{"formula": "ordered In0.5Al0.5Sb", "sg": "P3m1", "case": "-1.5% biaxial strain parallel to (0001)", "xc": "WC", "remark": "doubtful", "effective mass of electrons [m₀]": 0.04}
{"formula": "ordered Si0.5Ge0.3Sn0.2", "sg": "R3m", "case": "+1.2% strain applied along the [0001] axis", "xc": "r2SCAN meta-GGA", "E_strain [meV atom⁻¹]": 1.508, "longitudinal stress in uniaxial tension (+) or compression (−) [GPa]": 1.786}
{"formula": "beta-cristobalite SiO2", "sg": "I-42d", "case": "-0.5% biaxial strain in the (001) plane", "xc": "HSE06@PBE", "computed band gap [eV]": 7.57, "observed": "unstrained SiO2 (phase not stated): band gap = 9.0 eV (indirect)"}
{"formula": "Pt2Ge", "sg": "P63/mmc", "case": "at 10 gigapascals", "xc": "DFT (PBE)", "N(E) within ~0.2 eV of EF [states/eV per atom]": 0.696}
{"formula": "K2TaCl6 (potassium hexachlorotantalate(IV))", "sg": "Fm-3m", "xc": "DFT-LDA", "V/N [Å³ per atom]": 23.8, "observed": "volume = 27.72 Å³/atom (293 K, diffraction)"}
{"formula": "GePb7C7Sn", "sg": "P3m1", "xc": "r2SCAN meta-GGA", "remark": "doubtful", "N(E) within ~0.4 eV of EF [states/eV per atom]": 0.205}
{"formula": "delafossite silver indium oxide", "case": "-3.6% biaxial strain parallel to (10-10)", "xc": "PET-OMAD-S (machine-learned potential)", "V/N [Å³ per atom]": 14.1, "observed": "unstrained AgInO2 (R-3m): volume = 14.63 Å³/atom (diffraction)"}
{"formula": "PbSi3C3Sn", "sg": "P3m1", "xc": "DFT (PBEsol)", "N(E) within ~0.2 eV of EF [states/eV per atom]": 0.246}
{"formula": "Ni3Cu4", "sg": "C2/m", "case": "+1.5% uniaxial strain along [010], other dimensions held", "xc": "PET-OMat-S (machine-learned potential)", "E_strain [meV atom⁻¹]": 2.093, "longitudinal stress in uniaxial tension (+) or compression (−) [GPa]": 3.846}
{"formula": "Mn2CuAuIn8", "sg": "P422", "xc": "DFT (PBE)", "net magnetization [μB/atom]": 0.02}
{"formula": "Cd3F2Br2Cl2", "sg": "Fmmm", "case": "+0.5% strain applied along the [001] axis", "xc": "DFT-LDA", "E_strain [meV atom⁻¹]": 0.114, "longitudinal stress in uniaxial tension (+) or compression (−) [GPa]": 0.256}
{"formula": "NaSn2As2", "sg": "R-3m", "case": "-0.75% biaxial strain parallel to (0001)", "xc": "DFT (PBEsol)", "V/N [Å³ per atom]": 25.2, "observed": "unstrained NaSn2As2 (R-3m): volume = 25.55 Å³/atom (diffraction)"}
{"formula": "NbS2Br2", "case": "two-dimensional (2D) nanosheet", "xc": "DFT-LDA", "IP [eV]": 5.85}
{"formula": "HfSi2N4", "sg": "R3m", "xc": "DFT-LDA", "remark": "doubtful", "mh* (harmonic average over directions) [m₀]": 1.142}
{"formula": "ZrAg", "sg": "P4/nmm", "case": "with the lattice vectors of TiAg", "xc": "r2SCAN meta-GGA", "softest optical mode frequency at q = 0 (negative if unstable) [1/cm]": 113.5}
{"formula": "NaCuSe", "sg": "P4/nmm", "xc": "DFT (PBEsol)", "lattice parameter a [Å]": 4.027, "unit-cell parameter c [Å]": 6.813, "mass density [g/cc]": 4.976, "nearest-neighbor distance averaged over all atoms [Å]": 2.661, "observed": "a = 4.1, c = 6.82 Å (diffraction)"}